DFT results

1. TlCdCrBr6 in P312: r²SCAN maximum site-projected spin moment 2.816 Bohr magnetons
2. TaIrCoCu in F-43m: MACE-MPA-0 (machine-learned potential) formation energy -0.2 eV atom⁻¹
3. ordered Ta0.75Nb0.25Co2Ga in Pm-3m, ferromagnetic order: GGA-PBEsol formation energy -0.4 eV atom⁻¹
4. AgAuGa2Se4 in I-4: DFT-LDA (remark: doubtful: it includes the strain energy of another functional's geometry) formation energy -0.3 eV atom⁻¹
5. Cu2ZnSiS2Se2 in Fmm2, pressure: 8 GPa: r²SCAN calculated direct gap E_g,dir 1.614 eV
6. NbW4Mo in C2/m: HSE calculated E_gap 0.0 eV
7. IrPtAg3Al5 in P4mm: HSE D(E) averaged from about 0.2 eV below to about 0.2 eV above E_F 0.231 states/eV per atom
8. Ni3AgIn4 in Im-3m: r²SCAN cell parameter a 6.390 angstrom, density 9.460 g/cc, average nearest-neighbor distance ⟨d_NN⟩ 2.767 angstrom, minimum distance from Ag to its nearest neighbors 2.767 angstrom, longest Ag–neighbour distance in the first coordination sphere 2.767 angstrom
9. Ca2ScRuO6 in C2/m: GGA-PBEsol (remark: doubtful: differences from other cells or methods may come from unequal k-meshes, smearings or other settings) maximum site-projected spin moment 1.442 Bohr magnetons
10. YTiGe in P4/nmm: HSE K_0 94 GPa
11. La2ScInO6 in P2_1/c, pressure: 9 GPa: HSE volume 13 Å^3/atom
12. ordered In0.25Ga0.75P0.75Sb0.25 in P3m1: GGA-PBEsol density 4.768 g/cc, average nearest-neighbor distance ⟨d_NN⟩ 2.421 angstrom, cell parameter a 4.032 angstrom, c 13.32 angstrom, mean bond length between the P site and its 4 nearest neighbours 2.449 angstrom
13. FeIr2Ga3 in P4/mmm, constrained to the FeCo2Ga3 lattice: GGA-PBEsol K_0 406 GPa
14. La2FeHgO6 in R-3: r²SCAN D(E) averaged from about 0.2 eV below to about 0.2 eV above E_F 0.139 states/eV per atom, spin polarization near E_F 100 %, maximum site-projected spin moment 3.528 Bohr magnetons
15. H4FeO2Br2 in C2/m, AFM ↑↑↓↓: MVS magnetic moment 0.0 μB per atom
16. MgCdCo2Ni2In2 in P-4m2, at 4 GPa: SevenNet-l3i5 (machine-learned potential) volume 15 Å^3/atom
17. AlB2-type CrB2, under biaxial strain of -1.5% in the (0001) plane: r²SCAN (remark: doubtful) lowest optical-branch frequency at the BZ center (negative for an imaginary mode) 437.6 cm-1
18. NbCo2 in P6_3/mmc, under biaxial strain of -1.6% in the (0001) plane: HISS (remark: doubtful: the run may have ended in a false, metastable or unconverged electronic or spin state) D(E) averaged from about 0.4 eV below to about 0.4 eV above E_F 0.383 states/eV per atom, spin polarization near E_F 13.88 %, maximum site-projected spin moment 2.033 Bohr magnetons
19. CuInSbSe4 in Imma, on the lattice of CuInSbS4: HSE calculated E_gap 0.0 eV
20. NbCdI4 in C2/m, constrained to the VCdI4 lattice: r²SCAN+D3(BJ) (remark: doubtful: a missing or small moment may come from starting with too little spin, or none) D(E) averaged from about 0.2 eV below to about 0.2 eV above E_F 1.035 states/eV per atom
21. PdCrTe4 in P2/m: HSE calculated E_gap 0.0 eV
22. rock-salt SrO in Fm-3m: AM05 isotropic shear modulus μ (Hill approximation) 57.72 GPa, E_VRH 142.5 GPa, single-crystal elastic constant C11 172.7 GPa, single-crystal elastic constant C44 54.79 GPa, aggregate shear-wave velocity V_S 3.379 km s⁻¹ [experimental value: shear modulus = 58.7 GPa, Young's modulus = 142.3 GPa (300 K, Hill average of single-crystal elastic constants), C11 = 160.1 GPa (cubic, single crystal, 300 K), C44 = 56 GPa (single crystal, single-crystal ultrasonics), transverse speed of sound = 3.423 km/s (rock salt, single crystal, 298 K, Hill average from single-crystal constants, ultrasonic pulse)]
23. NaCuIn2Se4 in I-42m: HSE calculated direct gap E_g,dir 1.077 eV
24. Mn2Fe3Co2Pt in C2/m, +1.2% [001] uniaxial strain: GGA-PBEsol cell parameter a 8.178 angstrom, cell length b 5.721 angstrom, c 5.838 angstrom, density 10.22 g/cc, average nearest-neighbor distance ⟨d_NN⟩ 2.495 angstrom, minimum distance from Mn to its nearest neighbors 2.495 angstrom